r²SCAN run on KIr2O4 [P21/m] (remark: the magnetic order is undecided) finished: magnetic moment = 0.00 μB/atom
Boltzmann equation in r²SCAN run on rhombohedral LiVF6 [#148], temperature: 300 finished: mean phonon Γ/ω at 300 K (r2SCAN BTE) = 10.60 %
r²SCAN run on monoclinic Cs9Sc(BO3)4 (101) surface [#5] (remark: perhaps lowered by a distortion) finished: surface energy per unit area = 0.24 J m-2
r²SCAN run on cubic LiCaAg2 [#225] finished: ΔEf = -0.17 eV per atom
r²SCAN run on tetragonal Ag2HgSnS4 [#121] finished: density = 5.57 g/cm3, formation energy with respect to competing phases = -3 meV/atom, cohesive energy Ec = 2.96 eV per atom [experimental value: Ag2HgSnS4 (orthorhombic): density = 5.774 g/cm³ (calculated from lattice parameters, X-ray)]
perturbation theory (r²SCAN) run on orthorhombic KNaGa2BiSb7 [#31], temperature: 600, bands: hse06, carriers: electrons, doping: 19 finished: high-frequency dielectric constant used as input to AMSET = 13.0
r²SCAN run on ScAlN2 [Pna21] finished: atomic volume = 12.1 Å^3/atom
r²SCAN+rVV10 run on orthorhombic K3TeSe2Cl [#38] finished: pressure derivative of the average refractive index (dn/dP) = 48.29 10⁻³ per GPa, max. stress optical coefficient (SOC) = 74.2 per TPa, highest AO figure of merit for longitudinal acoustic waves = 116.33 10⁻¹⁵ s³/kg, Brillouin figure (n⁷p²/ρv)_max = 2243.4 10⁻⁹ m² s/kg
PBE0, of the electrons alone, at long wavelengths run on tetragonal BaSr7Ga4Nb4O24 [#81] finished: optical birefringence = 0.005, n = 2.043
HSEsol run on monoclinic Ba3Y2ScTi3N9 [#15] finished: atomic volume = 14.8 Å^3/atom
HSE06 run on rhombohedral La6MoO12 [#148] finished: theoretical E_gap = 3.92 eV
r²SCAN run on orthorhombic TiMoSi4 [#22], spin-orbit: if heavy finished: r2SCAN resistivity of a square wire of width 8 nm at 300 K, including any spin-orbit correction = 41.3 μΩ-cm
r²SCAN+U run on Cu3Ga2CrO6 [P63/mcm] finished: atomic volume = 11.0 Å^3/atom
r²SCAN+U run on Tl2Mo4O13 [P31c] finished: magnetic moment = 0.00 μB/atom
r²SCAN run on hexagonal FeTaN2 [#194] finished: magnetic moment = 0.00 μB/atom
Boltzmann equation in PET-MAD, on a structure that the potential relaxed and DFT didn't run on InGa3N4 [P-43m], temperature: 300 finished: coherence (tunnelling) conductivity normalised to total κL at 300 K (BTE, MLIP force constants) = 1.00 %, four-phonon scattering fraction for heat-carrying phonons at 300 K (BTE, MLIP) = 5.0 %, MFP below which phonons contribute 50% of κ_lat at 300 K (ML potential, BTE) = 231.2 nm, MLIP lattice thermal conductivity in the a direction at 300 K from the phonon BTE = 93.00 W/m-K, κ_lat along the b axis at 300 K from the phonon Boltzmann equation with a machine-learned potential = 93.00 W/m-K, MLIP-based BTE lattice thermal conductivity along c at 300 K = 93.00 W/m-K [experimental value: In0.25Ga0.75N (alloy, P63mc): thermal conductivity = 2.8 W/(m K) (film, 608 nm, 295 K, time-domain thermoreflectance)]
r²SCAN run on hexagonal CaNd3Sc4Te8 [#186] finished: atomic volume = 28.7 Å^3/atom
r²SCANh run on triclinic Na5Mn2AlF12 [#2] finished: magnetic moment = 0.00 μB/atom
LDA run on KNi2Ir3S8 [C2/m] finished: magnetic moment = 0.00 μB/atom
r²SCAN run on tetragonal CdPbP8 [#129] finished: ΔEf = -0.09 eV per atom
r²SCAN+rVV10, for the best-conducting or the mean polarisation run on trigonal InSn4Bi4Sb3 [#156] (remark: above a zero of ε1 at 0.44 eV that is too damped to count) finished: energy ħω_pl of the lowest plasma resonance (highest-conductivity or mean polarisation) = 14.21 eV
Boltzmann equation in PBEsol run on Ba3BiN [R-3m], temperature: 300 finished: PBEsol-BTE average phonon linewidth normalized by frequency at 300 K = 13.13 %
r²SCAN+rVV10 run on cubic Li8Cu3HgGe4 (110) surface [#215] finished: surface energy per unit area = 1.00 J m-2
HSE06 run on monoclinic SrCd3O4 [#13] finished: theoretical E_gap = 2.03 eV
r²SCAN run on tetragonal Li2LaAlSe4 [#121] finished: atomic volume = 23.0 Å^3/atom
r²SCAN run on hexagonal ZrIrIn (20-21) surface [#189] finished: surface energy per unit area = 1.65 J m-2
r²SCAN+U run on orthorhombic CsCuO [#62] finished: density = 4.65 g/cm3, formation energy with respect to competing phases = -60 meV/atom
HSE06+D3 run on trigonal Sc2C [#164] (remark: the magnetic order is undecided) finished: largest site-resolved magnetic moment = 0.08 Bohr magnetons, magnetic polarization J = 0.00 T, FM stabilisation energy against the most favourable competing order = -17 meV per magnetic atom
r²SCAN run on tetragonal AgZn2GaSe4 [#111] finished: density = 5.45 g/cm3, cohesive energy Ec = 3.00 eV per atom
r²SCAN+rVV10 run on monoclinic ordered Zr0.5Ti0.5O2 (001) surface [#7] finished: surface energy per unit area = 1.44 J m-2
HSE06 run on monoclinic Ca2MgBi2 [#6] finished: theoretical smallest direct band-gap energy Eg,dir = 0.42 eV
Boltzmann equation in PET-MAD, on a structure that the potential relaxed and DFT didn't run on trigonal LiMgAlF6 [#149], temperature: 300 finished: coherence (tunnelling) conductivity normalised to total κL at 300 K (BTE, MLIP force constants) = 6.00 %, four-phonon scattering fraction for heat-carrying phonons at 300 K (BTE, MLIP) = 5.0 %, MFP below which phonons contribute 50% of κ_lat at 300 K (ML potential, BTE) = 17.8 nm, MLIP lattice thermal conductivity in the a direction at 300 K from the phonon BTE = 8.04 W/m-K, κ_lat along the b axis at 300 K from the phonon Boltzmann equation with a machine-learned potential = 8.04 W/m-K, MLIP-based BTE lattice thermal conductivity along c at 300 K = 8.40 W/m-K